DFT results

trigonal Sr2GeMnO6 [P-3m1], in the Sr2PbMnO6 lattice; PBE0; computed band gap Eg 3.49 eV
trigonal MnHgS2 [P3m1], in the CdHgS2 lattice; PBE; computed band gap Eg 0.00 eV
rhombohedral WSSe [R3m]; GW (G0W0@PBE); computed band gap Eg 1.15 eV [expt.: WSSe (R3m): optical gap = 1.77 eV (film, 1 layer, 295 K, micro-photoluminescence peak)]
monoclinic GeSiN2O [P21], +1.5% isotropic strain within the (010) plane; HSE06@PBE; computed band gap Eg 5.16 eV
rhombohedral ordered Hf0.5Zr0.5C [R-3m], -1% isotropic strain within the (0001) plane; LDA; computed band gap Eg 0.00 eV
rhombohedral YAlO3 [R-3c], +1% isotropic strain within the (0001) plane; WC; computed band gap Eg 4.89 eV
monoclinic OsCoSb4 [P2/m], +1% isotropic strain within the (001) plane; LDA; computed band gap Eg 0.00 eV
tetragonal AuI [P42/ncm]; GW (G0W0@PBE); computed band gap Eg 2.10 eV
hexagonal ordered W0.25Mo0.75Te2 [P-6m2], +1% strain applied along the [0001] axis; LDA; computed band gap Eg 0.72 eV
cubic perovskite CaSnO3 [Pm-3m]; GW (G0W0@PBE); computed band gap Eg 3.46 eV [expt.: CaSnO3 (Pnma): optical gap = 4.44 eV (at an unstated temperature)]
orthorhombic ordered Sn0.5Ge0.5O2 [Cmmm]; GW (G0W0@PBE); computed band gap Eg 2.09 eV
rhombohedral BiSbSe2Te [R3m], +2% strain applied along the [1-100] axis; HSE06@PBE (remark: doubtful: the step to a band edge, which was taken from another method's bands, may not hold here); computed band gap Eg 0.00 eV [expt.: unstrained BiSbSe2Te (alloy, R-3m): band gap = 0.16 eV (300 K, onset of infrared transmittance)]
Sn4Si4C5Ge3 [P3m1], at 3 GPa; rev-vdW-DF2; computed band gap Eg 0.00 eV
stishovite (SiO2) [P42/mnm]; WC; computed band gap Eg 5.37 eV [expt.: optical gap = 8.75 eV (single crystal, 290 K, optical absorption threshold)]
monoclinic ZrTiSiGe [Pm]; RPBE; computed band gap Eg 0.00 eV
trigonal SnBiBr [P3m1]; r2SCAN; computed band gap Eg 0.00 eV